First-principles data

| crystal | space group | experiment | functional | volume by a learned potential, on a structure that it relaxed and DFT didn't [Å³ per atom] | formation energy by a learned potential, on a structure that it relaxed and DFT didn't [eV per atom] | energy above rivals by a learned potential, on a structure that it relaxed and DFT didn't [meV per atom] |
|---|---|---|---|---|---|---|
| Zr6TiS8 | Fm-3m | - | a learned potential, on a structure that the potential relaxed and DFT didn't | 18.00 | -1.664 | 170 |
| niobium germanide (Nb9Ge8) | P312 | - | a learned potential, on a structure that the potential relaxed and DFT didn't | 16.95 | -0.367 | 141 |
| titanium niobium sulfide (TiNb6S8) | Pmma | - | a learned potential, on a structure that the potential relaxed and DFT didn't | 16.03 | -1.239 | 34 |
| SmSF | Amm2 | SmSF (P4/nmm): volume = 17.18 Å³/atom (diffraction) | a learned potential, on a structure that the potential relaxed and DFT didn't | 17.07 | -3.305 | 23 |
| Na3ErCl6 | P-3c1 | Na3ErCl6 (P21/c): volume = 25.21 Å³/atom (diffraction) | a learned potential, on a structure that the potential relaxed and DFT didn't | 25.22 | -2.323 | 7 |
| MoGaAl4 | C2221 | - | a learned potential, on a structure that the potential relaxed and DFT didn't | 15.22 | -0.228 | 7 |
| CaYSi2 | Pmmn | - | a learned potential, on a structure that the potential relaxed and DFT didn't | 22.22 | -0.705 | 13 |
| GaRhCl6 | Fdd2 | - | a learned potential, on a structure that the potential relaxed and DFT didn't | 21.85 | -1.088 | -3 |
| thallium molybdenum oxide (Tl2MoO6) | P-31m | - | a learned potential, on a structure that the potential relaxed and DFT didn't | 12.45 | -1.169 | 158 |
| TiVSi3Sb | Cmcm | - | a learned potential, on a structure that the potential relaxed and DFT didn't | 15.19 | -0.401 | 55 |
| Al3Na3As4O16 | P-1 | - | a learned potential, on a structure that the potential relaxed and DFT didn't | 11.84 | -2.211 | 65 |
| praseodymium iron boride (PrFeB4) | Pbam | - | a learned potential, on a structure that the potential relaxed and DFT didn't | 10.08 | -0.478 | 35 |